Simulation summary

BeCd2Te3 (P3m1)
functional: DFT (PBEsol)
volume: 30.0 Å³/atom

Y$_6$InBiCO (F-43m)
functional: HSE06 hybrid DFT
volume: 22.6 Å³/atom

LaLu3S4F4 (Imm2)
functional: HSE06 hybrid DFT
calculated band gap: 3.26 eV

Na2CdGeS4 (I-4)
functional: r2SCAN meta-GGA
lowest optical phonon at the zone centre (negative if imaginary): 71.61 cm⁻¹
mean electronic relative permittivity: 4.152
long-wavelength refractive index (mean over directions): 2.038
birefringence (extraordinary less ordinary index): 0.019

NiGeF$_6$ (R-3)
functional: MACE-MPA-0 (machine-learned potential)
bulk modulus: 34 GPa

YAu$_2$Si$_2$ (I4/mmm), keeping the YCu$_2$Si$_2$ lattice
functional: r2SCAN meta-GGA
mean distance to the nearest neighbour: 2.433 Å
mean distance from the Au site to its 4 nearest neighbours: 2.429 Å

AuNi2Zn (I-4m2)
functional: PBEsol+DMFT
largest lasting moment of a d shell in the paramagnet: 0.289 μB
largest instantaneous moment of a d shell: 0.978 μB
mass enhancement of the quasiparticles: 1.951

Na$_2$Al$_2$PoTe$_3$ (Fmm2)
functional: DFT (PBEsol)
bulk modulus: 25 GPa

TiIrP (F-43m), under 2 GPa
functional: DFT (PBEsol)
volume: 15.6 Å³/atom

Ba$_4$H$_4$IBr$_3$ (I4mm)
functional: r2SCAN meta-GGA
density: 4.796 g/cm³
mean distance to the nearest neighbour: 2.940 Å
lattice constant a: 6.511 Å
lattice constant c: 15.03 Å
mean distance from the Br site to its 14 nearest neighbours: 3.652 Å

InBP$_2$ (Pmc2$_1$), keeping the GaBP$_2$ lattice
functional: HSE06 hybrid DFT
calculated smallest direct gap: 0.517 eV

TiTa$_3$V$_2$N$_6$ (R32)
functional: DFT (PBEsol)
formation energy: -1.33 eV/atom

HgGaBr$_4$ (P-1), under 3 GPa
functional: GW (G0W0@r2SCAN)
calculated smallest direct gap: 4.154 eV

Ti$_2$PtLiIn$_2$ (P-6m2), keeping the Ti$_2$PtPdIn$_2$ lattice
functional: r2SCAN meta-GGA
resistivity times mean free path, ρλ (along c): 6.110 10⁻¹⁶ Ω m²

AgCuHgGeSe$_4$ (I-4), -0.5% (100) biaxial strain
functional: PET-MAD-S 1.6+D3(BJ) (machine-learned potential)
remark: without LO-TO splitting
highest zone-center phonon: 257 cm-1

GaAlN2 (Pmm2)
functional: r2SCAN meta-GGA
lowest optical phonon at the zone centre (negative if imaginary): 125.0 cm⁻¹
mean electronic relative permittivity: 4.804
long-wavelength refractive index (mean over directions): 2.192
expt.: Al0.5Ga0.5N (alloy, P63mc): electronic permittivity = 4.4 (film, in the basal plane, infrared ellipsometry)